{"formula": "CaF2-type PtGa2", "measured": "volume = 17.21 Å³/atom (diffraction)", "xc": "GGA-PBE", "atomic volume [A^3/atom]": 18.1}
{"formula": "Zr4NbN5", "sg": "R-3m", "xc": "GGA-PBEsol", "atomic volume [A^3/atom]": 11.5}